{"formula": "CaZnSn", "sg": "P63/mmc", "xc": "HSE06", "mean atomic volume [Å3/atom]": 25.4, "expt.": "CaZnSn (P63mc): volume 23.86 Å³/atom (diffraction)"}